r2SCAN+rVV10 run on NbMo₂Be in P4₂/mmc finished: volume = 14.6 Å³/atom
DFT (r2SCAN) run on Hf₄TeSe in P6̄m2 finished: volume = 22.2 Å³/atom
DFT (r2SCAN) run on AgTaS₃ in Cmcm finished: volume = 18.6 Å³/atom; vs measured: volume = 18.39 Å³/atom (diffraction)
DFT (r2SCAN) run on LiNbS₂ in R3m finished: volume = 15.9 Å³/atom; vs measured: LiNbS2 (P63/mmc): volume = 15.49 Å³/atom (diffraction)
DFT (r2SCAN) run on RuRhSb2 in Pmc21 finished: volume = 18.5 Å³/atom
hybrid DFT (HSE06) run on tetragonal double perovskite Sr₂CdWO₆ in I4/m finished: volume = 13.6 Å³/atom
DFT (r2SCAN) run on WRu₂B₅ in P6̄m2 finished: volume = 9.4 Å³/atom
r2SCAN+D4 run on CuAuH₂S₂ in Cmme finished: volume = 16.5 Å³/atom
optB86b-vdW run on In₂TiO₅ in Imm2 finished: volume = 13.5 Å³/atom
DFT (r2SCAN) run on CdRh2O4 in Fd-3m finished: volume = 12.2 Å³/atom
DFT (r2SCAN) run on LiFe3PdP12 in R-3 finished: volume = 14.1 Å³/atom
r2SCAN+rVV10 run on SrSbH in P21/m finished: volume = 25.6 Å³/atom
DFT (r2SCAN) run on Mg3Ru2 in P4132 finished: volume = 16.5 Å³/atom; vs measured: volume = 16.68 Å³/atom (293 K, diffraction)
r2SCAN+rVV10 run on SiHCl in Pnma finished: volume = 21.0 Å³/atom
DFT (r2SCAN) run on BaNdO(BO₃) in Amm2 finished: volume = 15.3 Å³/atom
DFT (PBE) run on CaGaSiN₃ in Cc finished: volume = 12.3 Å³/atom
DFT (r2SCAN) run on KNaTe in P6₃mc finished: volume = 33.2 Å³/atom; vs measured: KNaTe (Pnma): volume = 33.78 Å³/atom (diffraction)
DFT (r2SCAN) run on KBeSb in P6̄m2 finished: volume = 27.8 Å³/atom
DFT (r2SCAN) run on L12 TaIr₃ finished: volume = 14.8 Å³/atom; vs measured: volume = 14.70 Å³/atom (diffraction)
DFT (r2SCAN) run on Y₂PtP in P6₃/mmc finished: volume = 23.5 Å³/atom
r2SCAN+rVV10 run on LaGa2I5 in P21/m finished: volume = 37.5 Å³/atom
DFT (r2SCAN) run on NaZnVO₄ in Pc finished: volume = 15.3 Å³/atom
r2SCAN+rVV10 run on Hg₇Sb₂ in R3̄m finished: volume = 25.8 Å³/atom
hybrid DFT (HSE06) run on Ruddlesden–Popper Nd₂Ti₂O₅S₂ finished: volume = 15.5 Å³/atom
r2SCAN+rVV10 run on BaTaS3 in P63/mmc finished: volume = 23.2 Å³/atom; vs measured: volume = 23.31 Å³/atom (diffraction)
DFT (r2SCAN) run on Na₃Sn in Pm3̄m finished: volume = 28.7 Å³/atom
rev-vdW-DF2 run on InSnSeCl in Pmn2₁ finished: volume = 27.9 Å³/atom
r2SCAN+rVV10 run on BiSI in Pmmn finished: volume = 35.3 Å³/atom; vs measured: BiSI (Pnma): volume = 29.62 Å³/atom (diffraction)
DFT (r2SCAN) run on TbAgS₂ in P4̄2₁m finished: volume = 22.0 Å³/atom
DFT (r2SCAN) run on ThIrSi2 in Cmcm finished: volume = 18.8 Å³/atom
DFT (r2SCAN) run on ZrAl₂Si in I4/mmm finished: volume = 16.6 Å³/atom
r2SCAN+rVV10 run on SrBiI in P4/nmm finished: volume = 35.1 Å³/atom